Computed values

crystal & symmetry & functional & calculated band gap [eV] & experiment \\
\hline
AgGaO$_{2}$ (silver gallium oxide) & P3m1, No. 156 & r2SCAN & 0.00 & AgGaO2 (3-layer polytype, R-3m): band gap 2.5 eV (powder, diffuse reflectance) \\